{"formula": "TiTa", "sg": "P4/nmm", "xc": "MACE-MPA-0 (machine-learned potential)", "remark": "doubtful: it relaxed to a cell whose proportions differ from the given one's by over 8%", "energy of formation [eV per atom]": 0.06}
{"formula": "RhNiCu2", "sg": "C2/m", "case": "(010) surface, 6.4 Å film", "xc": "r2SCAN", "net moment [μB per atom]": 0.36}
{"formula": "(11-20) RaWF6 surface", "sg": "R-3m", "case": "7.6 Å film", "xc": "r2SCAN", "electron affinity [eV]": 3.70}
{"formula": "(100) Cs2SnBr4I2 surface", "sg": "I4/mmm", "case": "11.9 Å film", "xc": "PBEsol", "calculated band gap [eV]": 0.96, "experiment": "Cs2SnBr4I2 (alloy, Fm-3m): band gap = 1.63 eV (film, from diffuse reflectance spectra)"}
{"formula": "(11-20) FePt2Au surface", "sg": "R-3m", "case": "4.1 Å film", "xc": "HSE12s", "remark": "doubtful: it includes the strain energy of another functional's geometry", "surface energy [J/m²]": 1.50}
{"formula": "Ga2Te5", "sg": "I4/m", "xc": "r2SCAN", "shear modulus (Hill average) [GPa]": 17.89, "Young's modulus (Hill average) [GPa]": 40.75, "elastic constant C11 [GPa]": 41.59, "elastic constant C12 [GPa]": -3.33, "elastic constant C13 [GPa]": 9.44, "elastic constant C33 [GPa]": 65.17}
{"formula": "(100) MgZrRh surface", "sg": "Pnma", "case": "11.1 Å film", "xc": "r2SCAN+SOC", "remark": "doubtful: it includes the strain energy of another functional's geometry", "surface energy [J/m²]": 1.85}
{"formula": "Ta8NiPt3", "sg": "P422", "xc": "PBEsol", "density of states within about 0.4 eV of the Fermi level [states/eV per atom]": 0.780, "shear modulus (Hill average) [GPa]": 105.4, "Young's modulus (Hill average) [GPa]": 277.0, "highest zone-centre vibration of the computed cell [cm⁻¹]": 311.2, "energy of mixing from Ta2Ni and Ta2Pt in the I4/mcm structure [meV/atom]": -0.618, "Poisson's ratio (Hill average)": 0.314}
{"formula": "cubic perovskite SrSiO3", "case": "lutetium-on-strontium substitution, 1 in 8", "xc": "TASK", "calculated widest gap near the Fermi level [eV]": 5.072, "calculated gap between filled and empty levels [eV]": 0.000}
{"formula": "(001) ordered Mg0.2Cd0.8O surface", "sg": "I4/m", "case": "4.6 Å film", "xc": "HSE06", "calculated smallest direct gap [eV]": 2.314}
{"formula": "(110) HfTiMoNi surface", "sg": "P4mm", "case": "6.7 Å film", "xc": "PBEsol", "density of states within about 0.2 eV of the Fermi level [states/eV per atom]": 1.184}
{"formula": "ordered BaTa2.5Nb1.5O6", "sg": "Fmmm", "xc": "SevenNet-l3i5 (machine-learned potential)", "bulk modulus [GPa]": 171}